First-principles data

Zn4SbTe2I [I-42m]
functional: a learned potential, on a structure that the potential relaxed and DFT didn't
volume after relaxation with a machine-learning interatomic potential instead of DFT: 29.17 Å^3/atom
ΔE_f with both energy and relaxation from an ML potential instead of DFT: -0.440 eV/atom
energy relative to competing phases from a machine-learning potential, on a geometry optimized with the potential but not with DFT: 20 meV/atom

tetragonal TiW7PdBi [P4/nmm]
functional: a learned potential, on a structure that the potential relaxed and DFT didn't
volume after relaxation with a machine-learning interatomic potential instead of DFT: 16.97 Å^3/atom
ΔE_f with both energy and relaxation from an ML potential instead of DFT: -0.120 eV/atom
energy relative to competing phases from a machine-learning potential, on a geometry optimized with the potential but not with DFT: 8 meV/atom

trigonal Li5ReOs6Rh6 [P3m1]
functional: a learned potential, on a structure that the potential relaxed and DFT didn't
volume after relaxation with a machine-learning interatomic potential instead of DFT: 13.65 Å^3/atom
ΔE_f with both energy and relaxation from an ML potential instead of DFT: -0.048 eV/atom
energy relative to competing phases from a machine-learning potential, on a geometry optimized with the potential but not with DFT: 44 meV/atom

Tl2S [P63/mmc]
functional: a learned potential, on a structure that the potential relaxed and DFT didn't
volume after relaxation with a machine-learning interatomic potential instead of DFT: 28.86 Å^3/atom
ΔE_f with both energy and relaxation from an ML potential instead of DFT: -0.300 eV/atom
energy relative to competing phases from a machine-learning potential, on a geometry optimized with the potential but not with DFT: 19 meV/atom
expt.: Tl2S (R3): volume = 28.91 Å³/atom (diffraction); Tl2S (anti-CdI2 type): formation enthalpy = -97 kJ/mol

TaNi2Te [P21/m]
functional: a learned potential, on a structure that the potential relaxed and DFT didn't
volume after relaxation with a machine-learning interatomic potential instead of DFT: 17.03 Å^3/atom
ΔE_f with both energy and relaxation from an ML potential instead of DFT: -0.254 eV/atom
energy relative to competing phases from a machine-learning potential, on a geometry optimized with the potential but not with DFT: 143 meV/atom

tetragonal V2Zn [I4/mmm]
functional: a learned potential, on a structure that the potential relaxed and DFT didn't
volume after relaxation with a machine-learning interatomic potential instead of DFT: 13.97 Å^3/atom
ΔE_f with both energy and relaxation from an ML potential instead of DFT: 0.044 eV/atom
energy relative to competing phases from a machine-learning potential, on a geometry optimized with the potential but not with DFT: 91 meV/atom

orthorhombic CaHg2O3 [Cmcm]
functional: a learned potential, on a structure that the potential relaxed and DFT didn't
volume after relaxation with a machine-learning interatomic potential instead of DFT: 21.01 Å^3/atom
ΔE_f with both energy and relaxation from an ML potential instead of DFT: -1.326 eV/atom
energy relative to competing phases from a machine-learning potential, on a geometry optimized with the potential but not with DFT: 140 meV/atom

tetragonal FeZnGa2 [P42/mnm]
functional: a learned potential, on a structure that the potential relaxed and DFT didn't
volume after relaxation with a machine-learning interatomic potential instead of DFT: 15.69 Å^3/atom
ΔE_f with both energy and relaxation from an ML potential instead of DFT: -0.127 eV/atom
energy relative to competing phases from a machine-learning potential, on a geometry optimized with the potential but not with DFT: 41 meV/atom

Ti3Ni2Ga [Fd-3m]
functional: a learned potential, on a structure that the potential relaxed and DFT didn't
volume after relaxation with a machine-learning interatomic potential instead of DFT: 14.31 Å^3/atom
ΔE_f with both energy and relaxation from an ML potential instead of DFT: -0.409 eV/atom
energy relative to competing phases from a machine-learning potential, on a geometry optimized with the potential but not with DFT: 3 meV/atom

Re2GaGe2 [I4/mmm]
functional: a learned potential, on a structure that the potential relaxed and DFT didn't
volume after relaxation with a machine-learning interatomic potential instead of DFT: 14.39 Å^3/atom
ΔE_f with both energy and relaxation from an ML potential instead of DFT: 0.093 eV/atom
energy relative to competing phases from a machine-learning potential, on a geometry optimized with the potential but not with DFT: 158 meV/atom

trigonal Li6BiTe2 [P-3m1]
functional: a learned potential, on a structure that the potential relaxed and DFT didn't
volume after relaxation with a machine-learning interatomic potential instead of DFT: 23.01 Å^3/atom
ΔE_f with both energy and relaxation from an ML potential instead of DFT: -0.941 eV/atom
energy relative to competing phases from a machine-learning potential, on a geometry optimized with the potential but not with DFT: 60 meV/atom

tetragonal LiPd5Ge2 [I4/mcm]
functional: a learned potential, on a structure that the potential relaxed and DFT didn't
volume after relaxation with a machine-learning interatomic potential instead of DFT: 14.37 Å^3/atom
ΔE_f with both energy and relaxation from an ML potential instead of DFT: -0.500 eV/atom
energy relative to competing phases from a machine-learning potential, on a geometry optimized with the potential but not with DFT: 100 meV/atom